Calculated properties

A15 Cr3Si, (111) biaxial strain, ε = -1% by PET-OMAD-S (machine-learned potential) -> volume 11.0 Å³ per atom; vs experiment: unstrained Cr3Si (Pm-3n): volume = 11.81 Å³/atom (diffraction)
stannite Cu2ZnGeSe4 by MACE-MPA-0 (machine-learned potential) -> volume 22.6 Å³ per atom; vs experiment: volume = 21.73 Å³/atom (diffraction)
monoclinic CaZn2PBr3 (Pm, #6) by PET-OMAD-S+D3(BJ) (machine-learned potential) -> volume 25.0 Å³ per atom
tetragonal Na2ClBr (P-4m2, #115) by HSE -> volume 32.7 Å³ per atom
VCuPd2 (P4/mmm) by GGA-PBEsol -> volume 13.3 Å³ per atom
tetragonal B2CTe (I-42d, #122) by r²SCAN -> volume 11.5 Å³ per atom
LaRh3Al2 (P6/mmm) by r2SCAN+SOC -> volume 17.4 Å³ per atom
tetragonal ScCuOS (P4/nmm, #129) by HSE -> volume 13.7 Å³ per atom
monoclinic Pb5SnS6 (C2/m, #12) by HSE -> volume 26.3 Å³ per atom
tetragonal SrAg2PbS4 (I-42m, #121) by r²SCAN -> volume 23.7 Å³ per atom
monoclinic Hg4S2SeTe (C2/m, #12) by PET-OMat-S (machine-learned potential) -> volume 24.4 Å³ per atom
orthorhombic Ba4Ag3AuAs2P2 (Imm2, #44) by r²SCAN -> volume 26.9 Å³ per atom
chalcopyrite LiInTe2, (110) biaxial strain, ε = +2.4% by GGA-PBEsol -> volume 33.3 Å³ per atom
RbScO2 (R-3m) by GGA-PBEsol -> volume 14.4 Å³ per atom; vs experiment: RbScO2 (P63/mmc): volume = 14.63 Å³/atom (diffraction)
orthorhombic HfTiCo2W2 (Imm2, #44) by r²SCAN -> volume 15.1 Å³ per atom
ScPdCuSn (F-43m) by optB86b-vdW -> volume 16.9 Å³ per atom
rhombohedral Ti2W3 (R-3m, #166) by SG4 -> volume 15.7 Å³ per atom
hexagonal WMoCrC3 (P-6, #174) by vdW-DF3-opt2 -> volume 9.7 Å³ per atom
monoclinic AsO2 (C2/c, #15) by r²SCAN -> volume 10.4 Å³ per atom; vs experiment: AsO2 (Pnma): volume = 13.63 Å³/atom (diffraction)
cubic MgNiCuZn (F-43m, #216), at 5 gigapascals by HSE -> volume 12.8 Å³ per atom
monoclinic Y6Zn4AlGa (C2/m, #12) by r²SCAN -> volume 22.8 Å³ per atom
Mg3S2Se (Cc) by GGA-PBEsol -> volume 23.7 Å³ per atom
rhombohedral SbScO3 (R3m, #160) by GGA-PBEsol -> volume 14.5 Å³ per atom
21R-SiC by PET-OMAD-S+D3(BJ) (machine-learned potential) -> volume 10.2 Å³ per atom; vs experiment: SiC (P3m1): volume = 10.34 Å³/atom (diffraction)
trigonal CoPd2Si6 (P-3m1, #164) by TM -> volume 14.4 Å³ per atom
rhombohedral NaH (R3m, #160) by r²SCAN -> volume 13.9 Å³ per atom; vs experiment: NaH (Fm-3m): volume = 14.53 Å³/atom (diffraction)
tetragonal Mg2CuGaTe4 (I-42m, #121) by PET-OMAD-S (machine-learned potential) -> volume 30.0 Å³ per atom
hexagonal Zn4InGaO7 (P6_3/mmc, #194), (0001) biaxial strain, ε = +2.4% by GGA-PBEsol -> volume 12.1 Å³ per atom
rhombohedral CdPbTe2 (R3m, #160) by BEEF-vdW -> volume 43.0 Å³ per atom
Ti6InBi (P-6m2) by GGA-PBEsol -> volume 17.8 Å³ per atom
alpha-VIr (Cmmm) by GGA-PBEsol -> volume 13.4 Å³ per atom; vs experiment: volume = 13.67 Å³/atom (diffraction)
ScAl3N4 (Pm) by CHGNet 0.3.0 (machine-learned potential) -> volume 11.5 Å³ per atom